{"formula": "monoclinic Ge5Si4Sn", "sg": "Cm", "case": "+0.8% strain applied along the [001] axis", "xc": "GFN1-xTB (tight binding)", "volume [Å³ per atom]": 24.0}
{"formula": "tetragonal tungsten molybdenum oxide (WMoO6)", "sg": "P4/nmm", "case": "(001) biaxial strain, ε = +3%", "xc": "PET-OMat-S (machine-learned potential)", "volume [Å³ per atom]": 14.8}
{"formula": "tetragonal palladium thallium arsenide (Pd5TlAs)", "sg": "P4/mmm", "case": "-2% strain applied along the [100] axis", "xc": "PET-OMat-S (machine-learned potential)", "volume [Å³ per atom]": 16.9}
{"formula": "chalcopyrite silver thiogallate", "xc": "DFT (PBEsol)", "volume [Å³ per atom]": 21.2, "lab value": "volume = 21.15 Å³/atom (diffraction)"}